Within r2SCAN+D3(BJ), HfTiSe4 (space group No. 10) ((100) in-plane biaxial strain of +1%) is found to have a lattice constant a of 6.080 Å, a b of 3.690 Å, a c-axis lattice parameter of 6.390 Å, a density of 6.281 g/cm³, a mean nearest-neighbor separation of 2.593 Å and a distance from titanium to the closest atom in its first coordination shell of 2.581 Å.
Ca2SnO4 (space group No. 55) ((001) in-plane biaxial strain of -3%) was studied in HSE06 hybrid DFT, where its lattice constant a equals 5.565 Å, its b equals 9.449 Å, its c-axis lattice parameter equals 3.323 Å, its density equals 4.997 g/cm³, its mean nearest-neighbor separation equals 2.119 Å and its distance from calcium to the closest atom in its first coordination shell equals 2.289 Å. Measurements on Ca2SnO4 (orthorhombic Pb2PtO4-type, Pbam) find a = 5.75, b = 9.699, c = 3.266 Å (powder XRD, on the paper's own axes).
Within r2SCAN meta-GGA, Ti3W2Al (space group No. 123) is found to have a lattice constant a of 3.228 Å, a c-axis lattice parameter of 9.257 Å, a density of 9.264 g/cm³, a mean nearest-neighbor separation of 2.716 Å and an average nearest-neighbor distance around W (CN = 14) of 2.928 Å.
Within r2SCAN meta-GGA, Al2PAs (space group No. 115) (at 8 GPa) is found to have a lattice constant a of 3.836 Å, a c-axis lattice parameter of 5.422 Å, a density of 3.326 g/cm³, a mean nearest-neighbor separation of 2.336 Å, a distance from phosphorus to the closest atom in its first coordination shell of 2.322 Å and a largest P–ligand distance in the first coordination shell of 2.322 Å.
Within r2SCAN meta-GGA, Zn4OS3 (space group P-43m) is found to have a lattice constant a of 5.178 Å, a density of 4.470 g/cm³, a mean nearest-neighbor separation of 2.145 Å and an average nearest-neighbor distance around S (CN = 4) of 2.317 Å.
Within r2SCAN meta-GGA, Cu10InSn (space group No. 12) ((010) in-plane biaxial strain of -2.4%) is found to have a lattice constant a of 7.554 Å, a b of 7.929 Å, a c-axis lattice parameter of 5.477 Å, a density of 9.364 g/cm³, a mean nearest-neighbor separation of 2.496 Å and a distance from tin to the closest atom in its first coordination shell of 2.595 Å.
Within r2SCAN meta-GGA, Co3N (space group P6322) (-0.75% uniaxial strain along [0001]) is found to have a lattice constant a of 4.547 Å, a c-axis lattice parameter of 4.244 Å, a density of 8.341 g/cm³, a mean nearest-neighbor separation of 1.868 Å, a distance from cobalt to the closest atom in its first coordination shell of 1.868 Å and a largest Co–ligand distance in the first coordination shell of 1.868 Å. When unstrained Co3N (hexagonal close-packed) is measured, the density is 7.92 g/cm³.
SiP (space group No. 166) (at 3 GPa) was studied in r2SCAN+D3(BJ), where its lattice constant a equals 3.482 Å, its c-axis lattice parameter equals 21.61 Å, its density equals 2.593 g/cm³, its mean nearest-neighbor separation equals 2.238 Å, its distance from phosphorus to the closest atom in its first coordination shell equals 2.238 Å and its largest P–ligand distance in the first coordination shell equals 2.238 Å. Measurements on SiP (Cmc21) at ambient pressure find a density of 2.4 g/cm³ (powder).
Ba3Sr4O7 (space group No. 71) (uniaxial strain ε = -3.6% along [001]) was studied in r2SCAN meta-GGA, where its lattice constant a equals 3.810 Å, its b equals 5.374 Å, its c-axis lattice parameter equals 25.51 Å, its density equals 5.560 g/cm³, its mean nearest-neighbor separation equals 2.591 Å and its distance from strontium to the closest atom in its first coordination shell equals 2.505 Å.
SnGeBi2Te5 (space group No. 160) (uniaxial strain ε = +1.6% along [1-100]) was studied in r2SCAN+rVV10, where its lattice constant a equals 4.371 Å, its c-axis lattice parameter equals 54.65 Å, its density equals 6.940 g/cm³, its mean nearest-neighbor separation equals 3.004 Å, its distance from tin to the closest atom in its first coordination shell equals 2.964 Å and its largest Sn–ligand distance in the first coordination shell equals 2.982 Å.
Within HSE06+D3, Sr2TeBr2 (space group No. 166) is found to have a lattice constant a of 4.648 Å, a c-axis lattice parameter of 30.22 Å, a density of 4.077 g/cm³, a mean nearest-neighbor separation of 3.120 Å, a distance from tellurium to the closest atom in its first coordination shell of 3.326 Å and a largest Te–ligand distance in the first coordination shell of 3.326 Å.
Within r2SCAN meta-GGA, Zr6AlGa2N3 (space group No. 12) is found to have a lattice constant a of 5.634 Å, a b of 9.751 Å, a c-axis lattice parameter of 7.315 Å, a density of 6.461 g/cm³, a mean nearest-neighbor separation of 2.434 Å and a lattice angle β of the conventional cell of 104.8 °.
Within r2SCAN meta-GGA, TiSnO4 (space group I-4m2) is found to have a lattice constant a of 3.853 Å, a c-axis lattice parameter of 10.20 Å, a density of 5.059 g/cm³ and a mean nearest-neighbor separation of 1.986 Å.
Within r2SCAN meta-GGA, InAl4N5 (space group No. 166) ((0001) in-plane biaxial strain of +1.6%) is found to have a lattice constant a of 2.989 Å, a c-axis lattice parameter of 36.27 Å, a density of 5.198 g/cm³, a mean nearest-neighbor separation of 2.085 Å, a distance from indium to the closest atom in its first coordination shell of 2.265 Å and a largest In–ligand distance in the first coordination shell of 2.265 Å.
L12 TiPd3 (space group No. 221) (uniaxial strain ε = -3% along [111]) was studied in r2SCAN meta-GGA, where its lattice constant a equals 3.876 Å, its density equals 10.48 g/cm³, its mean nearest-neighbor separation equals 2.706 Å, its distance from titanium to the closest atom in its first coordination shell equals 2.706 Å, its largest Ti–ligand distance in the first coordination shell equals 2.776 Å and its average transverse strain equals 0.841 %. Experimentally, unstrained TiPd3 (Pm-3m) has a = 3.82 Å (diffraction).
AlNbO4 (space group I-4m2) (-2% biaxial strain in the (001) plane) was studied in r2SCAN meta-GGA, where its lattice constant a equals 3.727 Å, its c-axis lattice parameter equals 9.690 Å, its density equals 4.537 g/cm³, its mean nearest-neighbor separation equals 1.916 Å, its distance from aluminum to the closest atom in its first coordination shell equals 1.907 Å and its largest Al–ligand distance in the first coordination shell equals 1.923 Å.